Ga3P2Sb in Imm2, #44 was studied in HSE03, where its calculated smallest direct gap equals 1.298 eV. In the lab, Ga3P2Sb (alloy, F-43m) shows a band gap of 1.65 eV (film).

Within GGA-PBEsol, monoclinic Cu2SiS3 in Cc (+3.6% uniaxial strain along [001], other dimensions held) is found to have a calculated smallest direct gap of 0.859 eV. In the lab, unstrained Cu2SiS3 (Cc) shows a band gap of 2.56 eV (powder).

Cd4HgTe5 in R3m, #160 (under 8 GPa pressure) was studied in DD-RSH-CAM, where its calculated smallest direct gap equals 1.671 eV. In experiments on Cd4HgTe5 (alloy, F-43m) at ambient pressure, the band gap is 1.05 eV (300 K, optical transmission).

Within HSE12, NaLiBe2Bi2 in P-3m1, #164 is found to have a calculated smallest direct gap of 1.260 eV.

Hf2N2S in P-3m1, #164 (under 2 GPa pressure) was studied in r²SCAN, where its calculated smallest direct gap equals 2.325 eV.

ZnTe in F-43m, #216 was studied in HSE, where its calculated smallest direct gap equals 2.235 eV. Experiment gives it a band gap of 2.26 eV (cubic, 300 K).

InSbSe3 in Cmc21 (+3% uniaxial strain along [100], other dimensions held) was studied in GW (G₀W₀@HSE06), where its calculated smallest direct gap equals 1.446 eV. Experimentally, unstrained InSbSe3 (Pnma) has a band gap of 0.92 eV (optical measurement).

zinc-blende BeS (-1.5% isotropic strain within the (110) plane) was studied in WC, where its calculated smallest direct gap equals 5.403 eV.

Within HISS, Ga4AlP2Sb3 in R3m (on the lattice of Ga4AlP2As3) is found to have a calculated smallest direct gap of 0.796 eV.

LuScB2O6 in R-3, #148 was studied in HSE, where its calculated smallest direct gap equals 6.588 eV.

Within WC, Ca3CdO4 in Pmmm, #47 is found to have a calculated smallest direct gap of 2.585 eV.

Within HISS, Pb3Zn2S4Te in R3m, #160 (remark: doubtful: the gap is so narrow that the bands may be crossed or inverted) is found to have a calculated smallest direct gap of 0.893 eV.